PdNiGe2 (Pmc21, No. 26), (010) surface plane, t_film = 12.0 Å
functional: DFT (r2SCAN)
work function φ: 4.3 eV

HfZr2CN2 (P-3m1, No. 164), (10-10) surface plane, t_film = 5.6 Å
functional: DFT (PBE)
work function φ: 3.6 eV

NiAu (P4/mmm), (110) surface, 10.4 Å film
functional: DFT (PBE)
work function φ: 5.1 eV

yttrium monobromide (P-3m1, No. 164), sheet, 1 ML
functional: rVV10
work function φ: 4.8 eV

Ti2SiGe (P-6m2, No. 187), (11-20) surface plane, t_film = 7.0 Å
functional: DFT (PBEsol)
work function φ: 3.5 eV

PtPdMg2 (C2/m, No. 12), (010) surface plane, t_film = 4.5 Å
functional: DFT (PBE)
work function φ: 3.9 eV

Si2C3, (001) film, film thickness ~8 Å
functional: DFT (PBE)
work function φ: 5.4 eV

Mo3TlSe3 (P63/m, No. 176), (0001) surface plane, t_film = 8.9 Å
functional: WC
work function φ: 4.5 eV

ZrTi2C (P63/mmc), (11-20) surface, 4.5 Å film
functional: PW91
work function φ: 2.8 eV

AuPt, (110) film, film thickness ~8 Å
functional: DFT (PBE)
work function φ: 5.5 eV

cubic palladium diselenide, (001) surface plane, t_film = 9.4 Å
functional: DFT (r2SCAN)
work function φ: 5.0 eV
measured: PdSe2 (puckered pentagonal layered, Pbca): work function 4.88 eV (film, 20 layers, Kelvin probe force microscopy)

MgIr2Si (Fm-3m, No. 225), (110) surface plane, t_film = 6.3 Å
functional: DFT (r2SCAN)
work function φ: 4.4 eV

TiSi (Cmmm), (100) surface, 9.0 Å film
functional: DFT (PBEsol)
work function φ: 3.9 eV

Ta2AsP (P-6m2, No. 187), (11-20) surface plane, t_film = 5.0 Å
functional: DFT (PBE)
work function φ: 4.5 eV

Ru2GaAl (P4/mmm, No. 123), (110) surface plane, t_film = 6.3 Å
functional: WC
work function φ: 4.8 eV

Ni2GeSi (Pmn21, No. 31), (010) surface plane, t_film = 5.3 Å
functional: DFT (PBEsol)
work function φ: 4.7 eV

δ-AuSn (P63/mmc), (10-10) surface, 7.5 Å film
functional: DFT (LDA)
work function φ: 4.3 eV

Ti2Cd (I4/mmm), (110) surface, 4.1 Å film
functional: DFT (PBE)
work function φ: 3.6 eV

Zr3NbC4 (R-3m), (11-20) surface, 8.2 Å film
functional: DFT (r2SCAN)
work function φ: 3.4 eV

HfZrH4 (C2/m, No. 12), (010) surface plane, t_film = 7.0 Å
functional: DFT (PBEsol)
work function φ: 3.0 eV

BaAg2As2 (I4/mmm, No. 139), (100) surface plane, t_film = 6.7 Å
functional: DFT (PBEsol)
work function φ: 3.6 eV

Ni3Sn4 (C2/m, No. 12), (001) surface plane, t_film = 15.3 Å
functional: DFT (r2SCAN)
work function φ: 4.4 eV

TaWGeSi3 (Amm2, No. 38), (010) surface plane, t_film = 4.6 Å
functional: DFT (PBEsol)
work function φ: 4.6 eV

HfZr2TaS8, Y substituting for Zr (site 1 of 2) in a sheet, 1 in 4
functional: DFT (PBEsol)
work function φ: 5.3 eV

HfPtSi (Pnma, No. 62), (110) surface plane, t_film = 10.0 Å
functional: DFT (r2SCAN)
work function φ: 4.1 eV

Hf6Al2CN (C2/m, No. 12), (110) surface plane, t_film = 12.7 Å
functional: DFT (PBE)
work function φ: 3.4 eV

BiSbTe3, Cl substituting for Te (next to 2 Bi and 1 Sb) in a sheet, 1 in 12
functional: optB88-vdW
remark: doubtful
work function φ: 4.7 eV

cobalt (Fd-3m, No. 227), (111) surface plane, t_film = 5.6 Å
functional: DFT (PBEsol)
work function φ: 5.1 eV
measured: Co (phase not stated): work function 5 eV (typical literature value)

HfCoNiSi2 (I-4m2), (100) surface, 7.4 Å film
functional: DFT (PBEsol)
remark: doubtful: the cells may differ in a second way, such as a distortion that only some of them made, so their differences needn't come from the stated change
work function φ: 4.5 eV

Si3GeC2 (Cc, No. 9), (010) surface plane, t_film = 5.0 Å
functional: DFT (PBEsol)
work function φ: 5.1 eV

NiAg2Al3 (P4/mmm, No. 123), (110) surface plane, t_film = 6.3 Å
functional: DFT (LDA)
work function φ: 4.6 eV

nickel monoaluminide (R-3m, No. 166), (11-20) surface plane, t_film = 8.2 Å
functional: DFT (LDA)
work function φ: 4.4 eV
measured: NiAl (Pm-3m): work function 4.8 eV (single crystal, (110) face)